Calculated properties

- monoclinic Pb₈S₃Se₅ in Pm, +1.6% biaxial strain in the (001) plane, other dimensions held: rev-vdW-DF2 CBM effective mass 0.14 m0
- rhombohedral MgO₂Zn in R3m, +1% biaxial strain in the (10-10) plane: PET-MAD-S 1.6 (machine-learned potential) atomic volume 12 A^3/atom
- trigonal BeCdS₃Zn in P3m1: LDA CBM effective mass 0.18 m0
- Na2In2O3Se in Imm2: PBE+D3(BJ) (remark: doubtful: the gap is so narrow that the bands may be inverted) hole effective mass mh* harmonically averaged over directions 2.804 m0
- orthorhombic HfPdSi in Pnma, at 5 GPa: PBE unit-cell parameter a 6.534 Å, lattice constant b 3.857 Å, length of lattice vector c 7.547 Å, mass density 10.93 g/cc, avg. NN distance rNN 2.554 Å, shortest center-to-vertex distance in the Pd coordination polyhedron 2.472 Å [measured: HfPdSi (Pnma): a = 6.57, b = 3.874, c = 7.565 Å (diffraction, on the paper's own axes)]
- tetragonal N₂Se₂VW in P4/mmm: PBE+D3(BJ) unit-cell parameter a 4.029 Å, length of lattice vector c 5.187 Å, mass density 8.295 g/cc, avg. NN distance rNN 2.208 Å, shortest center-to-vertex distance in the Se coordination polyhedron 2.594 Å, distance from selenium to the furthest atom in its first coordination sphere 2.849 Å
- body-centered cubic Ag: SCC-DFTB (tight binding) bulk modulus B 107 GPa [measured: Ag (fcc, Fm-3m): bulk modulus 100 GPa]
- tetragonal BaO₆SrTi₂ in I4mm, +2.4% biaxial strain in the (001) plane, other dimensions held: GLLB-SC CBM effective mass 0.86 m0
- orthorhombic CNbOW in Pmma: PBEsol E_f -0.7 eV atom⁻¹
- trigonal Ge₂PbSe₃ in P3̄m1, on the lattice of PbSn2Se3: PET-MAD-S 1.6 (machine-learned potential) (remark: without LO-TO splitting) highest Γ-point phonon frequency 155 cm^-1
- YLuO3 in P3m1, -3% biaxial strain in the (0001) plane: PBEsol CBM effective mass 0.48 m0
- rhombohedral Ge₅N₈Sn in R3̄m, -1.6% biaxial strain in the (11-20) plane: PBEsol CBM effective mass 0.24 m0
- monoclinic CNa₂O₃, +0.75% biaxial strain in the (001) plane: PBE min. optical phonon freq. at Γ (imag. as negative) -82.26 cm^-1, average electronic part of the relative permittivity 2.322, n∞ (orientational average) 1.524 [measured: unstrained CNa2O3 (C2/m): refractive index 1.535 (powder)]
- orthorhombic CSi in Amm2, +2% biaxial strain in the (001) plane: PBE atomic volume 12 A^3/atom [measured: unstrained CSi (R3m): volume 10.34 Å³/atom (diffraction)]
- monoclinic CGeSi₂ in Cm, -3.6% biaxial strain in the (010) plane: AM05 calculated energy gap 0.0 eV
- trigonal Ag₉BiInSn in P3m1: PET-MAD-S 1.6 (machine-learned potential) min. optical phonon freq. at Γ (imag. as negative) 46.24 cm^-1
- tetragonal BeLaOSb in P4/nmm: PBE min. optical phonon freq. at Γ (imag. as negative) 32.38 cm^-1
- tetragonal Se₄SnZr in P4̄m2: PBEsol E_f -0.7 eV atom⁻¹
- monoclinic CdCoS₂Sb₂ in Pm, -1% biaxial strain in the (001) plane: LDA D(E) averaged from about 0.2 eV below to about 0.2 eV above EF 0.257 states/eV per atom, E(ε) − E(0) 1.889 meV atom⁻¹, mean in-plane stress σ∥ (positive = tensile) -1.432 GPa
- monoclinic AsI₄Li in C2/m: PBEsol+D3 CBM effective mass 0.36 m0
- orthorhombic O₉TeW₂ in Cmmm, +3% shear strain between [100] and [001]: LDA hole effective mass mh* harmonically averaged over directions 1.681 m0
- rhombohedral KO₃RbSn₂ in R3̄m, +1% biaxial strain in the (0001) plane, other dimensions held: SevenNet-0+D3(BJ) (machine-learned potential) E(ε) − E(0) 1.258 meV atom⁻¹, mean in-plane stress σ∥ (positive = tensile) 0.900 GPa
- orthorhombic HfO₄V in Cmmm, +3% biaxial strain in the (001) plane: AM05 calculated energy gap 0.0 eV
- trigonal Ga₂N₃Sc in P3m1: PET-OMat-S (machine-learned potential) stiffness matrix element C44 45.70 GPa, Poisson's ratio (Voigt–Reuss–Hill average) 0.300, polycrystalline longitudinal elastic wave velocity vl 6.994 km s⁻¹, transverse sound velocity vt of the polycrystalline aggregate 3.737 km s⁻¹, ΘD (elastic) 532.0 K